DFT results

MgAu5Ga [P4/mmm] / DFT-r2SCAN / 400–700 nm absorption cross section per volume of a sphere in water in the small-particle limit: 22 μm²/μm³ / 700–1350 nm absorption cross section per volume of a sphere in water in the small-particle limit: 2.0 μm²/μm³
GaTiI₄ [#12] / r2SCAN+U+rVV10 / convex hull distance ΔE_hull: 51 meV/atom / theoretical density: 4.83 g/cc / energy of formation including the spin-orbit interaction: -0.693 eV atom⁻¹
Mn2Ga5 [P4/mbm] / DFT-r2SCAN / volume: 14.8 Å³ per atom [experiment: volume = 15.19 Å³/atom (293 K, diffraction)]
C₄H₆ClLiN₂ [#29] / r2SCAN+rVV10 / magnitude of e²qQ/h at the Cl site: 4.36 MHz / frequency of the uppermost Cl NQR line: 2.47 MHz